Simulation summary

r²SCAN predicts that Ca2CuO3 [Immm] ((100) biaxial strain, ε = -2%) has an average volume per atom of 12.0 Å³ per atom. In the lab, unstrained Ca2CuO3 (Immm) shows a volume of 12.56 Å³/atom (diffraction).
PET-MAD-S 1.6 (machine-learned potential) predicts that C3Mg2 [C2/m] ((100) biaxial strain, ε = +3%) has an average volume per atom of 11.2 Å³ per atom.
GGA-PBEsol predicts that Ag2Al3Ti [Pm] has an average volume per atom of 16.1 Å³ per atom.
MS2 gives InGa2P2Sb [Imm2] (-2.25% uniaxial strain along [010]) an average volume per atom of 24.1 Å³ per atom.
r²SCAN predicts that zincblende GeSi (+0.75% axial strain in the [110] direction) has an average volume per atom of 21.4 Å³ per atom.
OFR2 predicts that CoSi [Pnma] has an average volume per atom of 11.3 Å³ per atom.
PET-OMAD-S (machine-learned potential) gives AuInSc [F-43m] an average volume per atom of 22.4 Å³ per atom.
r²SCAN predicts that Cs3K2AuSb2 [R-3m] (+1.2% biaxial strain in the (0001) plane) has an average volume per atom of 42.3 Å³ per atom.
rVV10 predicts that Nb2Se [P4/nmm] has an average volume per atom of 19.8 Å³ per atom. In experiments on Nb2Se (C2/m), the volume is 18.51 Å³/atom (diffraction).
optB88-vdW predicts that Hf2RhZr [P4/mmm] has an average volume per atom of 19.8 Å³ per atom.
r²SCAN predicts that CrPb2 [P6222] (remark: not the ground state) has an average volume per atom of 25.9 Å³ per atom.
r²SCAN predicts that B4GaMo [Immm] has an average volume per atom of 9.0 Å³ per atom.